{"compound": "Ti3SiO8", "space_group": "Pnn2", "method": "r2SCAN+U", "calculated VBM–CBM gap [eV]": 2.72}
{"compound": "PbSn6GeS8", "space_group": "R3", "method": "r2SCAN+rVV10", "density [g/cm^3]": 5.00, "energy relative to the most stable decomposition products [meV/atom]": 64, "atomization energy per atom [eV atom⁻¹]": 3.74}
{"compound": "DyMo2Fe10 intermetallic", "space_group": "Immm, No. 71", "method": "r2SCAN", "density [g/cm^3]": 8.57, "energy relative to the most stable decomposition products [meV/atom]": 63, "D(EF) [per eV per atom]": 0.58, "experiment": "DyMo2Fe10 (ThMn12 type, I4/mmm): density = 8.6822 g/cm³ (theoretical density from lattice constants)"}
{"compound": "In2SiS5", "space_group": "C2/m", "method": "r2SCAN+rVV10", "calculated Eg^dir [eV]": 2.07}
{"compound": "SrLa2Al2CrO9", "space_group": "I4/mmm", "method": "HSE06", "calculated VBM–CBM gap [eV]": 2.09}
{"compound": "AlBO3", "space_group": "Cc, No. 9", "method": "r2SCAN", "mean atomic volume [Å3/atom]": 7.8, "experiment": "AlBO3 (R-3c): volume = 7.91 Å³/atom (diffraction)"}
{"compound": "nickel molybdenum selenide (Ni2MoSe5)", "space_group": "P-3, No. 147", "method": "r2SCAN+rVV10", "highest magnetic moment on any atom [μB]": 0.88, "magnetization [T]": 0.03, "magnitude of the spin polarisation P at the Fermi energy [%]": 54}
{"compound": "wurtz-stannite CdAg2GeS4", "method": "HSE06", "calculated Eg^dir [eV]": 1.76, "experiment": "CdAg2GeS4 (Pna21): optical gap = 2.32 eV (at an unstated temperature, by diffuse reflectance spectroscopy)"}
{"compound": "magnesium molybdenum chromium carbide (Mg2MoCr3C2)", "space_group": "P63/mmc, No. 194", "system": "double counting: fixed, bands: pbesol, kelvin: 600", "method": "PBEsol+DMFT at 600 K with a fixed double counting, paramagnetic", "Eg (DMFT, paramagnetic) [eV]": 0.0, "DFT+DMFT mass enhancement factor": 1.88, "Sommerfeld coefficient γ per formula unit from DMFT [mJ/(mol K²)]": 48.1, "largest long-lived local moment along one axis in paramagnetic DMFT [μB]": 0.99, "maximum DMFT instantaneous local moment √⟨m_z²⟩ [μB]": 2.27}
{"compound": "AgLi2SiO4", "space_group": "C2/c, No. 15", "method": "r2SCAN", "incompressibility [GPa]": 92}
{"compound": "ZrK3SeBrF4", "space_group": "I4mm, No. 107", "method": "r2SCAN", "shear modulus μ [GPa]": 10, "elastic modulus [GPa]": 26}
{"compound": "nickel tungsten oxide (Ni2WO5)", "space_group": "P-1, No. 2", "method": "r2SCAN+U", "remark": "the magnetic order is undecided", "magnetic moment per atom [μ_B/atom]": 0.25}